{"formula": "rock salt sodium bromide", "xc": "DFT-PBE", "theoretical E_gap [eV]": 4.08, "measured": "band gap 7.1 eV"}
{"formula": "BCT-zinc oxide", "case": "+0.5% biaxial strain in the (001) plane", "xc": "PW91", "atomic volume [Å³/atom]": 12.7, "measured": "unstrained ZnO (P63mc): volume 11.90 Å³/atom (293 K, diffraction)"}